compound; space group; functional; remark; result; measured
Mg3PSb; Pmm2; PBEsol; -; "density 2.993 g/cm³; mean distance to the nearest neighbour 2.660 Å; lattice constant a 4.253 Å; lattice constant b 4.595 Å; lattice constant c 6.405 Å; mean distance from the Mg site to its first shell of neighbours 2.876 Å"; -
Co2CuAl5; Pm; PBEsol; -; "density 5.066 g/cm³; mean distance to the nearest neighbour 2.449 Å; lattice constant a 4.341 Å; lattice constant b 2.808 Å; lattice constant c 8.728 Å; β of the conventional cell 103.0 °"; -
wurtzite gallium arsenide; -; PBE; -; "density 5.054 g/cm³; mean distance to the nearest neighbour 2.487 Å; lattice constant a 4.053 Å; lattice constant c 6.681 Å; mean distance from the As site to its 4 nearest neighbours 2.490 Å"; "a = 3.989, c = 6.564 Å (powder); GaAs (F-43m): density 5.32 g/cm³ (semi-insulating)"
CdMn2ZnSe4; Pm; PBE; not the ground state; "density 4.783 g/cm³; mean distance to the nearest neighbour 2.539 Å; lattice constant a 7.246 Å; lattice constant b 4.201 Å; lattice constant c 7.312 Å; β of the conventional cell 109.7 °"; -
SnCdTe2; R-3m; PBEsol; -; "density 6.978 g/cm³; mean distance to the nearest neighbour 3.045 Å; lattice constant a 4.364 Å; lattice constant c 21.05 Å; mean distance from the Cd site to its 6 nearest neighbours 3.019 Å"; -
Ga2AsCl; P-6m2; rev-vdW-DF2; -; "density 4.108 g/cm³; mean distance to the nearest neighbour 2.550 Å; lattice constant a 3.475 Å; lattice constant c 19.31 Å; mean distance from the As site to its 3 nearest neighbours 2.555 Å"; -
ZrMoS4; P2/m; rev-vdW-DF2; -; "density 4.510 g/cm³; mean distance to the nearest neighbour 2.466 Å; lattice constant a 5.776 Å; lattice constant b 3.400 Å; lattice constant c 5.913 Å; β of the conventional cell 90.23 °"; -
Co3Pt3Cu2; R3m; PBE; -; "density 13.86 g/cm³; mean distance to the nearest neighbour 2.567 Å; lattice constant a 2.681 Å; lattice constant c 51.35 Å; mean distance from the Cu site to its 12 nearest neighbours 2.632 Å"; -